formula  space group  system  theory  remark  maximum site-projected spin moment [μB]  measured
EuZn2As2  No. 164  -  r2SCAN meta-GGA  -  6.801  ordered moment 7.33 μB (single crystal, for Eu, 4 K, single-crystal neutron diffraction)
alpha-quartz GeO2  P3121  N substituting for O, 5.56% N  DFT (PBEsol)  doubtful  0.308  -
TiVO4  No. 7  -  HSE06 hybrid DFT  -  0.778  -
Hf2TiVO8  No. 10  -  r2SCAN meta-GGA  -  0.823  -